Hf<sub>2</sub>CAs (P6<sub>3</sub>/mmc) was studied in r2SCAN meta-GGA, where its wavelength of the reflectance dip equals 480 nm and its minimum reflectance of the dip equals 38 %.
Ca<sub>3</sub>Ni<sub>3</sub>Al (Cmcm) was studied in r2SCAN meta-GGA, where its absorption cross section per particle volume (C<sub>abs</sub>/V) for a small sphere immersed in water, 400 to 700 nm equals 22 μm²/μm³ and its absorption cross section per particle volume (C<sub>abs</sub>/V) for a small sphere immersed in water, 700 to 1350 nm equals 6.9 μm²/μm³.
Within r2SCAN meta-GGA, Sr3Bi9Ta7SiO36 (P1) is found to have a mean Sr Bader volume of 14.9 Å³, a mean Bi Bader volume of 18.9 Å³, a mean Ta Bader volume of 9.1 Å³, a mean Si Bader volume of 2.8 Å³ and a mean O Bader volume of 13.2 Å³.
BaAl<sub>4</sub>Se<sub>7</sub> (Pmn2<sub>1</sub>) was studied in r²SCAN+rVV10, where its mean atomic volume equals 26.0 Å³/atom. As measured, BaAl4Se7 (Pc) has a volume of 25.32 Å³/atom (93 K, diffraction).
Within r2SCAN meta-GGA, V<sub>5</sub>Ru<sub>4</sub>Rh (P4/mmm) is found to have a formation energy of -0.31 eV/atom.
Within r²SCAN+rVV10, KTb(C<sub>2</sub>O<sub>4</sub>)(SO<sub>4</sub>)·H<sub>2</sub>O (P2<sub>1</sub>/c) is found to have a n(K 3p) per atom summed over filled states of 6.0, an occupied K 3p band centre relative to the VBM of -11.14 eV, a n(Tb 5d) per atom summed over filled states of 1.2, an occupied Tb 5d band centre relative to the VBM of -4.19 eV, a n(H 1s) per atom summed over filled states of 0.4 and an occupied H 1s band centre relative to the VBM of -7.16 eV.
Within r2SCAN meta-GGA, SrIr<sub>2</sub>Zn<sub>3</sub> (P6/mmm) is found to have an unscreened Drude plasma frequency ħω_p of 4.33 eV, a smallest principal Drude plasma energy ħω_p of 2.52 eV, a lowest-energy plasmon of 13.01 eV, a localized surface plasmon resonance quality factor −ε<sub>1</sub>/ε<sub>2</sub> at 633 nm of 0.48, a solar absorptivity of the opaque material of 38 % and a VLT (10 nm film) of 34 %.
Within r2SCAN meta-GGA, Mg<sub>2</sub>ScHf<sub>3</sub>N<sub>6</sub> (C2/m) is found to have a reflectivity (450 nm) of 21 %, a reflectivity (550 nm) of 13 %, a reflectivity (633 nm) of 8 % and a reflectivity (650 nm) of 6 %.
Within r2SCAN meta-GGA, MgPt6B3 (Cm) is found to have a plasma energy ħω_p of 3.46 eV, a √⟨v_F²⟩ of 5.08 ×10⁵ m/s, a product of resistivity and mean free path of 22.8 ×10⁻¹⁶ Ω m², a lowest free-carrier plasma energy of 2.64 eV, a largest principal plasma frequency of 4.60 eV and a product of resistivity and electron mean free path along the most favourable axis of 13.6 ×10⁻¹⁶ Ω m².
SiC6N4H8F6 (Cmmm) was studied in r²SCAN+rVV10, where its average Bader charge of Si equals 3.41 e, its average Bader charge of C equals 0.34 e, its average Bader charge of N equals -0.86 e, its average Bader charge of H equals 0.40 e and its average Bader charge of F equals -0.87 e.
Within r²SCAN+rVV10 shifted to the HSE06 gap, AsS2 (P-1) is found to have a refractive index extrapolated to infinite wavelength of 2.83, an ion-clamped dielectric constant of 8.01, a refractive index n (λ = 589 nm) of 3.19, a Δn(λ → ∞) of 0.499, a birefringence value (Δn) at λ = 589 nm of 0.820 and an optical absorption edge at 1 μm⁻¹ (direct transitions only) of 2.49 eV.
Within r²SCAN+rVV10, MnInSn<sub>2</sub>Se<sub>4</sub> (P2/m) is found to have a modulus of the Mn atomic spin moment with SO coupling of 4.42 μB.